Calculations on Ba3 O5 Ti1 (I4/mcm, tetragonal) with DFT-r2SCAN yield a formation energy from the elements of -3.2 eV per atom. With vdW-DF-cx, we obtain for Nb3 Te2 (I4/mmm, tetragonal) a formation energy from the elements of -0.4 eV per atom. Experimentally, Cu1 In5 Te8 (alloy, I-42m) has a band gap of 0.94 eV (UV-vis absorption). Calculations on Cu1 In5 Te8 (C2, monoclinic) with DFT-HSE06 yield a theoretical smallest valence-to-conduction band separation at the same k-point of 0.96 eV and a theoretical electronic band gap E_g with SOC included of 0.77 eV. With r²SCAN+rVV10, we obtain for Ag3 Bi1 Se4 (Cm, monoclinic) an atomic volume of 24 A^3/atom. With r²SCAN+U, we obtain for Fe14 O39 Sr14 (P1, triclinic) a shear modulus μ of 78 GPa and an E-modulus of 197 GPa. Calculations on Ir3 Ni4 (I4/mmm, tetragonal) with DFT-r2SCAN yield an atomic volume of 12 A^3/atom. Calculations on C2 Hf3 Zr1 (R3̄m, rhombohedral) with r²SCAN+rVV10 yield a density of 10.98 g/cm3, an energy relative to the most stable decomposition products of 46 meV/atom, an E_coh per atom of 7.66 eV per atom and a total DOS at the Fermi energy of 0.54 per eV per atom. With DFT-r2SCAN, we obtain for the (100) surface of Ca8Mg8SbO4(AsO4)7F8 (C2) (remark: perhaps lowered by a distortion) a γ_surf of 1.1 J m⁻².